{"compound": "bulk Janus 3R-MoSSe", "system": "Cl_Se, 8.33% Cl", "method": "PBE+D3(BJ)", "calculated widest band gap in the vicinity of the Fermi level [eV]": 0.611, "calculated E_LUMO − E_HOMO [eV]": 0.000, "lab value": "MoSSe (Janus 1H monolayer, P3m1): optical gap 1.75 eV (monolayer, 77 K, photoluminescence)"}
{"compound": "Cs₂PtH₆", "space_group": "Fm-3m, no. 225", "system": "(1 1 0) surface, 9.4 Å film", "method": "PBEsol", "ionization potential [eV]": 5.16}